Computed values

Compound & Symmetry & System & Theory & Remark & Result & measured \\
\hline
monoclinic ZrO2 & P21/c & (001) surface, 10.4 Å film & SCAN & doubtful: it includes the strain energy of another functional's geometry & surface energy 1.6 J m⁻² & ZrO2 (monoclinic, P21/c): mean surface energy = 2.9 J/m² (surface enthalpy, hydrated surface, averaged over facets, calorimetry on nanoparticles) \\
AlS & - & Sn substituting for Al in a sheet, 1 in 18 & DFT (r2SCAN) & - & work function φ 4.0 eV & - \\
Br₃Cl₃CsKPt (11-20) surface & R3m, No. 160 & 3.7 Å thin film & r2SCAN+D3(BJ)-ATM & doubtful: it includes the strain energy of another functional's geometry & surface energy 0.2 J m⁻² & - \\
Mo2S3Se & P3m1 & neutral Mo vacancy (next to 6 S), 24-atom cell, from the pure elements & DFT (LDA) & doubtful: it includes the strain energy of another functional's geometry & ΔEf 7.1 eV & - \\
Mo₃Te₈W & Imm2, No. 44 & neutral W_Mo defect (site 2 of 2), pure-element reservoirs, 24-atom supercell & DFT-PBE & doubtful: it includes the strain energy of another functional's geometry & ΔEf 0.6 eV & - \\
GeSi5C5Sn & P3m1 & - & LAK & - & near-Fermi-level density of states (DOS, window half-width ≈ 0.4 eV) 0.146 states/eV per atom & - \\
Ga5AlN6 & P3m1 & neutral Cu interstitial, 48-atom cell, from the pure elements & DFT-PBEsol & doubtful & ΔEf 5.6 eV & - \\
Hf₂S₂Se₄Zr & P3m1, No. 156 & Sb_Se defect (site 3 of 4), 1/16 substitution & DFT (LDA) & doubtful: it includes the strain energy of another functional's geometry & substitution energy 2.3 eV & - \\
E-phase NiSiTi (001) surface & - & 3.5 Å thin film & DFT-PBEsol & - & mean nearest-neighbour distance 2.317 Å; separation of the film's two opposite outermost atomic planes 2.115 Å; shortest interatomic distance 2.201 Å & - \\
Ga₂NP (11-20) surface & R3m, No. 160 & 5.3 Å thin film & DFT (LDA) & - & valence band maximum below the vacuum level 5.4 eV & - \\
PdNiGe2 & Pmn21 & (100) surface, 5.4 Å film & PW91 & doubtful: it includes the strain energy of another functional's geometry & surface energy 1.2 J m⁻² & - \\
AlHgInO₄ (11-20) surface & R3m, No. 160 & 6.7 Å thin film & DFT-PBE & - & CBM depth below vacuum 5.0 eV & - \\
MoN₂Zr & P-6m2, No. 187 & neutral Zr_Mo defect, pure-element reservoirs, 36-atom supercell & DFT-PBEsol & - & ΔEf -2.7 eV & - \\
As₄Ca₄GaLi & Cm, No. 8 & neutral Liᵢ defect, pure-element reservoirs, 30-atom supercell & PW91 & doubtful: it includes the strain energy of another functional's geometry & ΔEf -0.5 eV & - \\
MoTe₈W₃ & P-6m2, No. 187 & As_Te defect (site 1 of 4), with 12.5% arsenic & PBEsol0 & - & calculated highest occupied to lowest unoccupied eigenvalue gap 0.000 eV & - \\
AlInP₂ & P-4m2, No. 115 & neutral V_P defect (next to 4 In), in-plane strain: -1% biaxial, plane: (001), cell size: 32 atoms, μi = μi(pure element) & AM05 & doubtful: it includes the strain energy of another functional's geometry & ΔEf 2.4 eV & - \\
Bi₂Sb₄Se₉ & - & 2D sheet & DFT-PBE & - & CBM depth below vacuum 5.0 eV & - \\
Hf2Se3S & - & sheet & DFT-PBE & - & CBM depth below vacuum 5.0 eV & - \\
NbP (niobium phosphide) & I4₁md, No. 109 & (110) face, 4.7 Å thin film & MS2 & - & calculated bandgap energy 0.0 eV & bulk NbP (non-centrosymmetric tetragonal, I41md): band gap = 0 eV (metallic, no gap) \\
L10 NiCu & P4/mmm & (110) surface, 10.6 Å film & DFT (LDA) & doubtful & near-Fermi-level density of states (DOS, window half-width ≈ 0.2 eV) 1.440 states/eV per atom & - \\
MgCdF4 & Cmmm & under +1.5% of biaxial strain in the (010) plane ({110} on the underlying tetragonal axes) & DFT-PBEsol & - & unit-cell edge length a 6.919 Å; length of lattice vector b 7.060 Å; cell parameter along the c axis 3.290 Å & - \\
alpha-tin & - & - & WC & - & cell volume per atom 35 A^3/atom & volume = 34.19 Å³/atom (diffraction) \\
Cu₄Pt & R-3m, No. 166 & - & MEAM (force field) & - & Hill-averaged shear modulus GH 51.74 GPa; VRH Young's modulus 140.7 GPa; C11 274.2 GPa; C12 139.1 GPa; C13 118.5 GPa; C33 219.0 GPa & - \\
dhcp aluminum & - & - & SCAN & - & near-Fermi-level density of states (DOS, window half-width ≈ 0.4 eV) 0.398 states/eV per atom & - \\